Computed values

crystal; symmetry; case; functional; calculated Eg [eV]; experiment
CdHg6Se7; R3m; -; PBEsol0; 0.34; -
Ag3PS4; Pmn2_1; -; r2SCAN; 1.52; band gap 2.43 eV (powder, diffuse reflectance)
MgHgSeTe; Cm; -; HISS; 0.92; -
Al2Se3; Cc; +2% biaxial strain parallel to (001); PBEsol+D3(BJ); 1.88; unstrained Al2Se3 (α, monoclinic, Cc): band gap 3.1 eV